## γ(H)-Bi2MoO6
PBEsol results
average volume per atom: 15 Å³/atom
experiment: Bi2MoO6 (Pca21): volume = 13.59 Å³/atom (diffraction)

## chalcopyrite ZnSiP2
rVV10 results
average volume per atom: 20 Å³/atom

## monoclinic WCl4 [C2/m]
BLYP results
average volume per atom: 64 Å³/atom

## cotunnite-type SrH2
r²SCAN+D3 results
average volume per atom: 15 Å³/atom
experiment: volume = 14.93 Å³/atom (293 K, diffraction)

## orthorhombic MnNb2O6 [Pbcn]
r²SCAN+D4 results
average volume per atom: 12 Å³/atom
experiment: volume = 11.73 Å³/atom (diffraction)

## monoclinic K2SiO3 [P21/c]
HSE06 results
remark: it relaxed far from the starting structure
average volume per atom: 17 Å³/atom
experiment: volume = 16.80 Å³/atom (diffraction)

## Mg7Si4O14(OH)2 [C2]
revPBE results
average volume per atom: 10 Å³/atom
experiment: Mg7Si4O14(OH)2 (Pmma): volume = 9.28 Å³/atom (diffraction)

## rocksalt PbS
AM05 results
average volume per atom: 26 Å³/atom
experiment: volume = 26.15 Å³/atom (diffraction)

## CsCl-type LuPd [Pm-3m]
PBE+D3 results
average volume per atom: 20 Å³/atom
experiment: volume = 19.91 Å³/atom (diffraction)

## monoclinic PbSiO3 [P2/c]
HSE06 results
average volume per atom: 15 Å³/atom
experiment: volume = 14.79 Å³/atom (diffraction)

## HgTe [F-43m]
HSE06+D3 results
average volume per atom: 34 Å³/atom
experiment: volume = 33.85 Å³/atom (diffraction)

## GdRh [Pm-3m]
r²SCANh results
average volume per atom: 21 Å³/atom
experiment: volume = 20.27 Å³/atom (diffraction)

## enargite-type Cu3PS4
r2SCAN results
average volume per atom: 17 Å³/atom
experiment: volume = 17.52 Å³/atom (diffraction)

## monoclinic Gd(NO3)(OH)2 [P21]
revPBE+D3 results
average volume per atom: 10 Å³/atom
experiment: volume = 10.11 Å³/atom (296 K, diffraction)

## orthorhombic Bi2I4O13 [P212121]
SCAN results
average volume per atom: 16 Å³/atom
experiment: volume = 15.62 Å³/atom (163 K, diffraction)

## hexagonal Y5Sn3 [P63/mcm]
LAK results
average volume per atom: 30 Å³/atom
experiment: volume = 28.03 Å³/atom (diffraction)

## orthorhombic CaBi2 [Cmcm]
PBEsol results
average volume per atom: 30 Å³/atom
experiment: volume = 30.82 Å³/atom (diffraction)

## cubic GdRh2 [Fd-3m]
PET-OMat (a learned potential that was trained on PBE), at its own relaxed structure and not DFT's results
average volume per atom: 18 Å³/atom

## ZnSeO3 [Pbca]
AM05 results
average volume per atom: 14 Å³/atom
experiment: volume = 13.40 Å³/atom (diffraction)

## D022 VPt3 [I4/mmm]
optB88-vdW results
average volume per atom: 15 Å³/atom
experiment: volume = 14.58 Å³/atom (diffraction)

## monoclinic LaPO4 [P21/c]
r2SCAN results
average volume per atom: 13 Å³/atom
experiment: volume = 12.66 Å³/atom (diffraction)

## cubic Ru3Sn7 [Im-3m]
vdW-DF-cx results
average volume per atom: 21 Å³/atom
experiment: volume = 20.46 Å³/atom (293 K, diffraction)

## monoclinic ZrSe3 [P21/m]
MS2 results
average volume per atom: 25 Å³/atom
experiment: volume = 23.74 Å³/atom (diffraction)

## full-Heusler Mn2VGa
r²SCAN+D3 results
average volume per atom: 14 Å³/atom
experiment: volume = 14.15 Å³/atom (diffraction)